Calculated properties

monoclinic InAg2SnBi [C2/m] by HSE → volume 25.5 Å³/atom
rhombohedral MgLa2CrO6 [R-3] by MACE-MPA-0 (machine-learned potential) → volume 12.1 Å³/atom
cubic LaZn [Pm-3m] by DFT-LDA → volume 24.2 Å³/atom; vs lab value: volume = 26.37 Å³/atom (diffraction)
Nb6MnAl [Pm-3] by PET-OMat-S (machine-learned potential) → volume 17.1 Å³/atom
monoclinic SnGe5 [P21/m], (001) in-plane biaxial strain of +1.5% by GFN1-xTB (tight binding) → volume 26.0 Å³/atom
rhombohedral SnBi2HfO6 [R3] by GGA-PBEsol → volume 14.9 Å³/atom
SrCaNi8Sn4 [I422], +0.8% biaxial strain in the (110) plane by PET-OMat-S (machine-learned potential) → volume 17.0 Å³/atom
tetragonal Nb2TaN3 [I4/mmm] by GGA-PBEsol → volume 10.5 Å³/atom
triclinic FrCs3H4O4 [P1], P1 ordered phase, 45% dissimilar pairs by HSE → volume 19.8 Å³/atom
TlGaSSe [P63mc], +3.6% uniaxial strain along [11-20] by r2SCAN+D3(BJ) → volume 26.1 Å³/atom
cubic ZrIrCuIn [F-43m] by WC → volume 16.7 Å³/atom
hexagonal Zr6FeGaSn [P-6], (0001) in-plane biaxial strain of -3% by GGA-PBEsol → volume 19.6 Å³/atom
trigonal SrTiV2O8 [P-3m1], (11-20) in-plane biaxial strain of +3.6% by HSE → volume 15.3 Å³/atom
tetragonal ZrNbAg12Sb2 [I4/mmm] by HSE → volume 19.0 Å³/atom
Y4FeNi3 [I4/mmm] by r²SCAN → volume 18.9 Å³/atom
BiCuHf2N4 [Cmcm] by PET-OMat-S (machine-learned potential) → volume 13.4 Å³/atom
tetragonal Ag4Al3 [I4mm], (001) in-plane biaxial strain of -1.2% by EAM (force field) → volume 16.7 Å³/atom
monoclinic Cs2CaCd2S4 [C2/m] by optPBE-vdW → volume 29.8 Å³/atom
Ta3CrAl2C2 [P3m1], +1% biaxial strain in the (0001) plane by r²SCAN → volume 13.7 Å³/atom
tetragonal Ba2CaSn2O7 [I4/mmm], pressure: 10 GPa by GGA-PBEsol → volume 13.8 Å³/atom
cubic Zr4Pt7Ge6 [Im-3m] by GGA-PBEsol → volume 16.6 Å³/atom
monoclinic Fe2S3 (iron sesquisulfide) [C2/m] by GGA-PBEsol → volume 14.5 Å³/atom
GdSc2ZnN [P4/mmm], at 2.5 GPa by GGA-PBEsol → volume 17.8 Å³/atom
tetragonal SrCuSF [P4/nmm] by PBEsol+D3(BJ) → volume 15.7 Å³/atom; vs lab value: volume = 16.94 Å³/atom (diffraction)
tetragonal MnFe8Co3Pd4 [P4mm] by HSE (remark: doubtful) → volume 13.4 Å³/atom
CdHg3MgTe5 [R3m] by MACE-MPA-0+D3(BJ) (machine-learned potential) → volume 34.9 Å³/atom
tetragonal PbZn4Se5 [I-4m2] by r²SCAN → volume 25.5 Å³/atom
monoclinic Li5AgO4 [C2/m] by r²SCAN → volume 10.1 Å³/atom
Mo2IrNiSi2 [F-43m], at 2 GPa by GGA-PBEsol → volume 15.1 Å³/atom
monoclinic Ge4SeTe3 [Pm], pressure: 6 GPa by PET-MAD-S 1.6 (machine-learned potential) → volume 23.6 Å³/atom
rhombohedral Ag3In2Sn3 [R-3m] by HSE (remark: doubtful: it relaxed to a cell whose proportions differ from the given one's by over 8%) → volume 23.1 Å³/atom
trigonal Ni2Cu3In5 [P3m1] by PET-OMat-S (machine-learned potential) → volume 18.4 Å³/atom